formula & space group & case & functional & result & expt. \\
\hline
orthorhombic Sc3C2(115) & Fddd & - & PBEsol & work function 2.7 eV & - \\
monoclinic Sr3Y8PdF32 & Cm & - & r2SCAN & shear modulus 36 GPa; Young's modulus 91 GPa & - \\
hexagonal LiTaW3Se2S6 & P63/mmc & - & r2SCAN & density 7.39 g/cm³; energy above competing phases -2 meV/atom; cohesive energy 5.34 eV/atom & - \\
rhombohedral W2Sb2O11 & R32 & - & G0W0 from r2SCAN & theoretical band gap by G0W0 5.38 eV & - \\
GeAs4Te7 & P-3m1 & - & HSE06 & theoretical least direct gap 0.63 eV; theoretical band gap with spin-orbit coupling 0.28 eV & - \\
MgPdTeO6 & P321 & - & r2SCAN & density 5.97 g/cm³; energy above competing phases -14 meV/atom; cohesive energy 4.14 eV/atom & - \\
monoclinic BaTi3O7 & P21/m & - & r2SCAN & volume 13 Å³/atom & - \\
rhombohedral Ca2PI(10-17) & R-3m & - & r2SCAN & surface energy 0.5 J/m2 & - \\
orthorhombic CaGdLuO4 & Imma & - & r2SCAN & net magnetic moment 0.0 μB/atom & - \\
hexagonal ReOsB3 & P63mc & - & r2SCAN & formation energy -0.4 eV/atom & - \\
HgZnTe2 & I-42d & (102) surface, slab: large & the study of adsorption in HSE06+D4 (starting from r2SCAN+rVV10's structures) & adsorption energy of CO by HSE06+D4 -0.33 eV & - \\
monoclinic Pd11Ag24Po & Cm & - & r2SCAN & shear modulus 34 GPa; Young's modulus 94 GPa & - \\
tetragonal Cs2AgYBr4Cl2 & I4/mmm & - & r2SCAN+rVV10 & density 4.27 g/cm³; cohesive energy 3.71 eV/atom & - \\
tetragonal PbO(112) & I41/a & - & r2SCAN & surface energy 0.3 J/m2 & - \\
hexagonal Ba3LaRu2O9 & P63/mmc & - & harmonic phonons (r2SCAN, with PBEsol+U's Born charges) & lowest optical phonon at Γ (negative if imaginary) by r2SCAN -45 cm⁻¹; highest phonon at Γ without the LO shift by r2SCAN 778 cm⁻¹; lowest phonon among the waves that double the cell (negative if imaginary) by r2SCAN 3 cm⁻¹; most imaginary phonon (negative, or 0 if there is none) by r2SCAN -45 cm⁻¹; top of the phonon spectrum by r2SCAN 778 cm⁻¹ & - \\
rhombohedral Ta3Sn2C2 & R-3m & - & r2SCAN & density 12.36 g/cm³; cohesive energy 6.86 eV/atom; states at Fermi level 0.392 per eV per atom & - \\
trigonal BaZn2As2 & P-3m1 & - & r2SCAN & volume 24 Å³/atom & BaZn2As2 (Pnma): volume 23.19 Å³/atom (diffraction) \\
PbSeO3 & P21/m & - & an optimally tuned hybrid (PBE-based) & tuned share of exact exchange at short range 23.1 %; spread of the Wannier function that it's tuned on 1.13 Å² & - \\
Mg5RhPd5Pb & Pmmm & - & r2SCAN & density 8.21 g/cm³; energy above competing phases 40 meV/atom; cohesive energy 3.70 eV/atom; states at Fermi level 0.37 per eV per atom & - \\
ReMnB4 & Pmma & (001) surface & r2SCAN & surface energy 2.7 J/m2 & - \\
tetragonal TaMo7Ge16(110) & I4/mmm & - & r2SCAN & surface energy 1.8 J/m2 & - \\
rhombohedral Sc2TaS6(11-29) & R-3 & - & r2SCAN+D4 & surface energy 0.3 J/m2 & - \\
rhombohedral Pb2ThO4 & R-3m & - & r2SCAN & bulk modulus 31 GPa & - \\
MgNiPdIn & F-43m & - & r2SCAN & formation energy -0.4 eV/atom & - \\